We ran HSE06 on In2GaN3 (P3m1) and found that its calculated bandgap is 0.99 eV.
When a free-standing 2D crystal of BiSbTe2Se (R3m, No. 160) (3L) is calculated with HSE06@PBE, the calculated bandgap is 0.39 eV.
When Nb4C5 (I4/m) is calculated with RPBE, the calculated bandgap is 0.00 eV.
When HfSiC2 (R3m, No. 160) is calculated with PBE0@PBE, the calculated bandgap is 2.73 eV.
We ran HSE06@PBE on Cs4Cd3PbBr12 (Im-3m, No. 229) and found that its calculated bandgap is 2.66 eV.
We ran HSE06@PBE on a free-standing 2D crystal of InS and found that its calculated bandgap is 2.82 eV.
When the (110) surface of Cd2Sn3O8 (C2/m) (10.9 Å film) is calculated with r2SCAN, the calculated bandgap is 1.52 eV.
When the (010) surface of Ir3Pt (Pmmn) (7.7 Å film) is calculated with PBEsol, the calculated bandgap is 0.00 eV.
When TiTaRu4Al2 (R-3m, No. 166) is calculated with PBEsol, the calculated bandgap is 0.00 eV.
We ran PBEsol+D3 on a free-standing 2D crystal of romarchite (SnO) (1-layer) and found that its calculated bandgap is 2.99 eV. Experimentally, SnO (P4/nmm) has an optical gap of 4.2 eV (nanostructure, 1 layer, electron energy-loss onset).
We ran HSE06 on the LiCuClBr(11-20) surface (P3m1, No. 156) (slab thickness = 3.9 Å) and found that its calculated bandgap is 4.13 eV.
We ran r2SCAN on a sheet of W2SSe3 (Pmc21) (1 layer) and found that its calculated bandgap is 1.75 eV.